Calculated properties

formula & symmetry & case & theory & result & experiment \\
\hline
ZrCu & Pm3̄m & - & r2SCAN meta-GGA & crystal density 7.40 g/cm3; formation energy ΔEcp relative to the most competing phases 44 meV per atom; cohesive energy per atom 4.90 eV atom⁻¹; DOS at the Fermi level 0.51 per eV per atom & ZrCu (amorphous): density = 7.3 g/cm³ (metallic glass) \\
AcAlO3 & Pm-3m & temperature: 300 & Boltzmann equation in r2SCAN & r2SCAN direction-averaged lattice thermal conductivity κL at 300 K 15.78 W/m·K & - \\
CaY₂Te₂Se & Immm & - & r2SCAN+rVV10 & magnetization M 0.00 Bohr magnetons per atom & - \\
Sb₃AsO₆ & P1̄ & - & r2SCAN+rVV10 & volume per atom 16.2 Å³/atom & - \\
K₃V₅O₁₄ & P31m & - & r2SCAN meta-GGA & volume per atom 15.1 Å³/atom & volume = 14.72 Å³/atom (100 K, diffraction) \\
NaGaSeS & Ima2 & - & r2SCAN+rVV10 & frequency of the lowest-lying optical mode 44 cm-1; maximum zone-center phonon frequency with LO-TO splitting 377 cm-1; ν(Na) for oscillation in unison with its own images 123 cm-1 & - \\
CsBiO₂ & C2/c & - & G0W0 with spin-orbit coupling & calculated VBM–CBM gap 3.96 eV & - \\
CsRb(N3)2 & P4/mcc & - & r2SCAN meta-GGA & formation enthalpy -0.18 eV atom⁻¹ & - \\
InBr₃ & C2/m & - & r2SCAN+rVV10 & magnetization M 0.00 Bohr magnetons per atom & - \\
SrSbO2Br & Cmcm & - & HSE06 hybrid DFT & volume per atom 20.2 Å³/atom & - \\
Ni₄Sn₃P₉ & R3 & - & r2SCAN meta-GGA & crystal density 5.38 g/cm3; formation energy ΔEcp relative to the most competing phases 82 meV per atom; cohesive energy per atom 3.93 eV atom⁻¹; DOS at the Fermi level 0.37 per eV per atom & - \\
PdAsSe & P2₁3 & - & r2SCAN+rVV10 & crystal density 7.56 g/cm3; formation energy ΔEcp relative to the most competing phases -55 meV per atom; cohesive energy per atom 3.80 eV atom⁻¹; DOS at the Fermi level 0.51 per eV per atom & PdAsSe (kalungaite, Pa-3): density = 7.59 g/cm³ (calculated from X-ray cell, natural mineral) \\
Sr₂ZnWN₄ & I4̄ & - & r2SCAN meta-GGA & calculated VBM–CBM gap 2.59 eV & - \\
CuAu-type CuInS₂ & - & - & r2SCAN+rVV10 & volume per atom 20.9 Å³/atom & CuInS2 (I-42d): volume = 21.20 Å³/atom (diffraction) \\
ZrTe & P4/nmm & - & r2SCAN+rVV10 & magnetization M 0.00 Bohr magnetons per atom & - \\
PdPtS2 & Pmmm & temperature: 300 & Boltzmann equation in PET-MAD, on a structure that the potential relaxed and DFT didn't & off-diagonal fraction κOD/κL at 300 K (phonon Boltzmann transport, MLFF) 0.0 %; 4-phonon scattering normalised by total scattering for heat-transporting modes at 300 K (phonon Boltzmann equation, MLFF) 8 %; cutoff MFP giving half of the total lattice thermal conductivity at 300 K by the BTE with a machine-learned force field 132.8 nm & - \\